DFT results

Y2CsCAs (P4mm), biaxially strained by -0.5% in the (001) plane by DFT-PBE => cell volume per atom 35 Å³/atom
Pd8GeSi3 (Pm) by DFT-PBEsol => mass density 9.838 g/cm^3, mean nearest-neighbour distance 2.400 Å, unit-cell edge length a 6.262 Å, cell length b 3.702 Å, c-axis lattice parameter 7.342 Å, cell angle beta (conventional cell) 90.18 °
ordered Sc0.5In0.5N (P4/mmm), under uniaxial strain of +3% in the [001] direction, other dimensions fixed by DFT-r2SCAN => frequency of the lowest Γ-point optical mode (negative values denote imaginary frequencies) 131.3 cm^-1
AlGa2InSb2As2 (Cm), at 2 gigapascals by DFT-PBE => unit-cell edge length a 14.12 Å, cell length b 4.260 Å, c-axis lattice parameter 7.357 Å, mass density 5.138 g/cm^3, mean nearest-neighbour distance 2.535 Å, shortest Sb–neighbor distance in the first coordination shell 2.629 Å
ZnSiBi2 (P4/mmm) by vdW-DF (remark: doubtful) => mean carrier speed at the Fermi energy 8.367 10⁵ m/s
wurtzite aluminum nitride by DFT-PBEsol => static dielectric constant ε_0 8 [measured: static permittivity 8.5 (wurtzite, approximate)]
ilmenite-type silver bismuthate, biaxially strained by -1.6% in the (0001) plane by DFT-PBEsol (remark: doubtful) => electronic density of states near the Fermi level (within about 0.2 eV) 0.223 states/eV per atom
TiSi (titanium monosilicide) (Cmmm) by AM05 => cell volume per atom 14 Å³/atom
RuCoAl2 (Fm-3m) by DFT-PBE => cell volume per atom 13 Å³/atom
MoN (molybdenum mononitride) (P63/mmc), biaxially strained by -1% in the (0001) plane by DFT-PBEsol => cell volume per atom 10 Å³/atom [measured: unstrained MoN (P63mc): volume 10.01 Å³/atom (diffraction)]
GaCoMnNb (F-43m) by SevenNet-l3i5 (machine-learned potential) => formation energy per atom -0.3 eV atom⁻¹
Ta2Mo3Co3 (Amm2) by DFT-PBEsol => electronic density of states near the Fermi level (within about 0.2 eV) 1.232 states/eV per atom
FePt3Co2 (Pmmm) by MACE-MPA-0 (machine-learned potential) => incompressibility 224 GPa
NbTi3O8 (P2/m), biaxially strained by +1.5% in the (100) plane by DFT-PBE => unit-cell edge length a 4.623 Å, cell length b 3.027 Å, c-axis lattice parameter 9.560 Å, mass density 4.524 g/cm^3, mean nearest-neighbour distance 1.987 Å, shortest O–neighbor distance in the first coordination shell 1.957 Å
ordered MoSe0.5S1.5, two-dimensional structure, +1.2% uniaxial strain along the shortest lattice vector by GLLB-SC => effective mass of electrons 0.46 m0
L10 AuNi, ferromagnetic (001) sheets with alternating magnetization by DFT-PBE (remark: doubtful) => electronic density of states near the Fermi level (within about 0.4 eV) 1.130 states/eV per atom, largest local spin magnetic moment μ_spin 0.000 Bohr magnetons, spin polarization P close to the Fermi level -36.62 %